Gd5Si3 (P63/mcm) by r2SCAN0 → formation energy per atom -0.74 eV atom⁻¹
B2 HfRu (Pm-3m) by DFT-PBEsol → formation energy per atom -0.77 eV atom⁻¹; vs experimental value: formation enthalpy = -183.6 kJ/mol (calorimetry)
KS4SiYb (P21) by r2SCAN+D3 → formation energy per atom -1.53 eV atom⁻¹
Sr2CuO2Br2 (I4/mmm) by B3LYP (remark: it relaxed far from the starting structure) → formation energy per atom -2.17 eV atom⁻¹
monoclinic GaSe2Tl by BEEF-vdW → formation energy per atom -0.61 eV atom⁻¹
β-AlLi by DFT-PBE → formation energy per atom -0.18 eV atom⁻¹; vs experimental value: formation enthalpy = -48.6 kJ/mol (experimental value quoted from Barin's thermochemical tables)
Cl5Hg7InS6 (P-1) by revPBE+D3 → formation energy per atom -0.51 eV atom⁻¹
ReCl3 (R-3m) by PBE0 (remark: it relaxed far from the starting structure) → formation energy per atom -0.77 eV atom⁻¹; vs experimental value: formation enthalpy = -264 kJ/mol, or -0.684 eV/atom (298 K)
SbSBr (Pnma) by revPBE (remark: it relaxed far from the starting structure) → formation energy per atom -0.43 eV atom⁻¹
D023 ZrAl3 (I4/mmm) by rVV10 → formation energy per atom -0.48 eV atom⁻¹; vs experimental value: formation enthalpy = -206.4 kJ/mol (D023 tetragonal (tI16), 298 K, solution calorimetry in liquid Al)
NiWO4 (P2/c) by DFT-HSE06 → formation energy per atom -1.96 eV atom⁻¹; vs experimental value: formation enthalpy = -1127 kJ/mol
xenotime O4PY (I41/amd) by DFT-PBE → formation energy per atom -3.02 eV atom⁻¹
BaIn2La2S7 (Pbam) by HSEsol → formation energy per atom -1.77 eV atom⁻¹
Tl2BiP2S7 (C2/c) by vdW-DF3-opt2 → formation energy per atom -0.41 eV atom⁻¹
Th3N4 (R-3m) by optB86b-vdW → formation energy per atom -1.78 eV atom⁻¹; vs experimental value: formation enthalpy = -309 kcal/mol (298 K)
low-temperature argyrodite Ag8Se6Sn by DFT-PBE (remark: it relaxed far from the starting structure) → formation energy per atom -0.15 eV atom⁻¹; vs experimental value: formation enthalpy = -320 kJ/mol (from the EMF of concentration cells)